Calculated properties

Crystal; Symmetry; Case; Theory; Remark; Result; measured
ordered Pd₂Si₀.₇₅Ge₀.₂₅; I4mm, No. 107; -; r²SCAN; -; formation energy per atom -0.59 eV per atom; -
ordered Mn₃GaSn₀.₅Si₁.₅; Cmmm, No. 65; -; r²SCAN; doubtful: it relaxed to a cell whose proportions differ from the given one's by over 8%; formation energy per atom -0.10 eV per atom; -
BeCd3TeS3; R3m; -; HSE12; -; electron band mass 0.21 m₀; -
Sc₂InO; R3̄m, No. 166; -; PBEsol; -; "N(E) within ~0.2 eV of EF 0.294 states/eV per atom; mean Fermi speed 5.340 10⁵ m/s; polycrystalline shear modulus in the Voigt-Reuss-Hill approximation 72.67 GPa; VRH-averaged elastic modulus E 178.3 GPa; c11 212.1 GPa; c12 51.36 GPa"; -
CoFe3Cu; P2/m; -; AM05; doubtful: it includes the strain energy of another functional's geometry; mixing enthalpy with respect to R3̄m CoCu₄ and R3̄m CoFe₄ 57.44 meV/atom; -
wurtzite BAs; P6₃mc, No. 186; ε_[0001] = -1.5%, uniaxial; GFN1-xTB (tight binding); -; "strain energy 3.789 meV/atom; uniaxial tensile stress (negative in compression) -6.275 GPa"; -
Ba₂AuO₂Cl; R3̄m, No. 166; -; PBEsol; -; "lowest ω_opt(Γ) (< 0 if imaginary) 42.77 1/cm; average high-frequency dielectric constant 3.795; direction-averaged n(0) 1.948; linear birefringence (e-ray index minus o-ray index) -0.018"; -
GaAl₂P₂Sb; I4̄m2, No. 119; -; vdW-DF-cx; -; theoretical bandgap energy 1.04 eV; -
Ti6ReMoNi4; I4/mmm; -; HSE06; -; N(E) within ~0.4 eV of EF 0.693 states/eV per atom; -
Mg₆SeTe₅; R3, No. 146; -; r²SCAN; -; cell volume per atom 32.4 Å^3/atom; -
K3AuS2; R-3c; -; PBEsol; -; formation energy per atom -0.97 eV per atom; -
Zr₂WRh; P4/mmm, No. 123; -; HSE06; -; "N(E) within ~0.2 eV of EF 0.505 states/eV per atom; mean Fermi speed 4.723 10⁵ m/s; polycrystalline shear modulus in the Voigt-Reuss-Hill approximation 54.70 GPa; VRH-averaged elastic modulus E 149.0 GPa; c11 234.3 GPa; c12 191.9 GPa"; -
Ag₂PbSeTe₂; Cmc2₁, No. 36; -; HISS; doubtful; theoretical bandgap energy 0.29 eV; -
Cu₂InSb₂; P3̄m1, No. 164; with the lattice vectors of Zn₂InSb₂; WC; -; theoretical bandgap energy 0.00 eV; -
Fe₂PdAl₃; P3̄m1, No. 164; -; r2SCAN+rVV10; -; cell volume per atom 12.2 Å^3/atom; -
ordered Sn₁.₅GeSi₀.₅N₄; R3m, No. 160; P = 3 GPa; PBEsol; -; cell volume per atom 11.1 Å^3/atom; -
CsRb₂WO₃F₃; R3, No. 146; -; PBEsol; -; "crystallographic density Dx 5.073 g cm⁻³; average nearest-neighbor distance 2.196 Å; unit cell dimension a 6.520 Å; lattice parameter c 15.81 Å; avg. distance from Rb to its 6 NNs 2.831 Å; avg. distance from Cs to its 6 NNs 3.067 Å"; -
MoAg8; I4/mmm; -; SevenNet-l3i5 (machine-learned potential); -; "polycrystalline shear modulus in the Voigt-Reuss-Hill approximation 27.54 GPa; VRH-averaged elastic modulus E 75.33 GPa; c11 137.6 GPa; c12 67.13 GPa; c13 83.68 GPa; c33 111.3 GPa"; -
ordered Mg₀.₅Zn₀.₅S₀.₇₅Te₀.₂₅; Amm2, No. 38; P = 4 GPa; PET-OMat-S (machine-learned potential); without LO-TO splitting; highest-frequency Γ mode without LO–TO splitting 408 1/cm; -
Pd2PtAl3; P4/mmm; -; HSE06; -; "c33 220.3 GPa; c44 87.15 GPa; Poisson's ratio νH in the Hill approximation 0.363"; -
In5As4Sb; Imm2; -; PBEsol; -; "lowest ω_opt(Γ) (< 0 if imaginary) 37.34 1/cm; Tr(κL)/3 at room temperature 11.06 W/mK; average κL at room temperature (isotopically pure) 11.08 W/mK"; -
Hf₂V₂W₃; R3̄m, No. 166; -; HSE06; -; formation energy per atom 0.12 eV per atom; -
Mg₂YPt₂; I4/mmm, No. 139; -; HSE06; -; theoretical bandgap energy 0.00 eV; -
ordered Rb₀.₅Li₀.₅Br; Immm, No. 71; P = 6 GPa; TASK; -; theoretical minimum direct band gap 7.192 eV; -
PdNi₂InSb; P3m1, No. 156; P = 10 GPa; r²SCAN; -; cell volume per atom 15.3 Å^3/atom; -
TiRhZn; C2/c, No. 15; -; PBEsol; -; lowest ω_opt(Γ) (< 0 if imaginary) 103.0 1/cm; -
AgZnVS₃O; P1, No. 1; -; PBEsol; doubtful; static dielectric constant κ 12.9; -
ScHf₂Cu₃; P4/mmm, No. 123; -; PET-OMAD-S (machine-learned potential); without LO-TO splitting; highest-frequency Γ mode without LO–TO splitting 209 1/cm; -
HfTiMoCu; Imm2, No. 44; -; AM05; -; N(E) within ~0.4 eV of EF 0.762 states/eV per atom; -
alpha-Sn; Fd-3m; at 0.5 GPa; PBEsol; -; cell volume per atom 34.4 Å^3/atom; Sn (Fd-3m) at ambient pressure: volume 34.19 Å³/atom (diffraction)
hcp Ag; P6₃/mmc, No. 194; [0001], [112̄0] shear strain component = +6.75%; HSE06; -; "N(E) within ~0.2 eV of EF 0.252 states/eV per atom; mean Fermi speed 14.63 10⁵ m/s; strain energy 5.364 meV/atom; shear stress component 1.662 GPa"; -
Ca₃MgO₄; Cmmm, No. 65; ε_[001] = +0.8%, uniaxial; HSE06; -; theoretical bandgap energy 5.58 eV; -